{"formula": "ordered Cd0.2Hg0.8Te", "sg": "I-4m2, #119", "xc": "PET-OMat-S (machine-learned potential)", "formation energy from the elements [eV atom⁻¹]": -0.22}
{"formula": "FeNi", "sg": "Pm-3m, #221", "xc": "PBEsol", "formation energy from the elements [eV atom⁻¹]": 0.10}
{"formula": "alpha-CsI3Sn", "case": "uniaxial [111] strain of +1.2%", "xc": "PBE+D3+SOC", "remark": "doubtful: the gap is so narrow that the bands may be crossed or inverted", "computed minimum vertical band gap [eV]": 0.038}
{"formula": "spinel CdIn2O4", "xc": "vdW-DF-C09", "cell volume per atom [A^3/atom]": 14.1, "experiment": "volume = 13.75 Å³/atom (diffraction)"}
{"formula": "CdGa4O8Zn", "sg": "F-43m, #216", "xc": "PBEsol", "remark": "without LO-TO splitting", "highest phonon wavenumber at q = 0 (without LO–TO splitting) [cm-1]": 737}
{"formula": "Ga4Ni3Pt", "sg": "R3, #146", "case": "under biaxial strain of +0.5% in the (0001) plane", "xc": "PBE", "lattice parameter a [Å]": 6.752, "unit-cell edge length c [Å]": 8.227, "density ρ [g cm⁻³]": 9.970, "average nearest-neighbour interatomic distance [Å]": 2.451, "shortest Ni–neighbor distance in the first coordination shell [Å]": 2.441, "longest Ni–X distance (X = first-shell neighbor) [Å]": 2.951}
{"formula": "Mo2NbS8Ta", "sg": "P-6m2, #187", "case": "at 4 GPa", "xc": "GFN1-xTB (tight binding)", "cell volume per atom [A^3/atom]": 16.2}
{"formula": "ordered Mg0.375Zn0.625O", "sg": "P3m1, #156", "case": "P3m1 configuration, 12% heteroatomic pairs", "xc": "PBEsol", "lattice parameter a [Å]": 3.254, "unit-cell edge length c [Å]": 20.64, "density ρ [g cm⁻³]": 4.631, "average nearest-neighbour interatomic distance [Å]": 1.971}
{"formula": "Co5Cu", "sg": "P-6m2, #187", "xc": "LDA", "net magnetization [μ_B/atom]": 1.28}
{"formula": "Fe2RhCo", "sg": "Cmmm", "case": "+1.5% biaxial strain in the (100) plane", "xc": "r²SCAN+rVV10", "electronic DOS in a window of about ±0.2 eV centered on the Fermi energy [states/eV per atom]": 0.630, "spin polarization around the Fermi energy [%]": -62.19, "largest local spin magnetic moment μ_spin [Bohr magnetons]": 3.166}
{"formula": "ordered Ge0.3Si0.7", "sg": "R3m, #160", "case": "under biaxial strain of +0.8% in the (010) plane", "xc": "PBEsol", "unit-cell edge length c [Å]": 48.08, "density ρ [g cm⁻³]": 3.253, "average nearest-neighbour interatomic distance [Å]": 2.384, "shortest Si–neighbor distance in the first coordination shell [Å]": 2.364, "longest Si–X distance (X = first-shell neighbor) [Å]": 2.425, "ε_⊥ (normal to the (010) plane) [%]": -0.394}
{"formula": "CoCuNi", "sg": "I4mm, #107", "case": "under biaxial strain of +1% in the (100) plane", "xc": "PET-OMat-S (machine-learned potential)", "strain energy per atom [meV/atom]": 2.245, "average in-plane stress (σ_xx + σ_yy)/2 (tensile > 0) [GPa]": 3.202}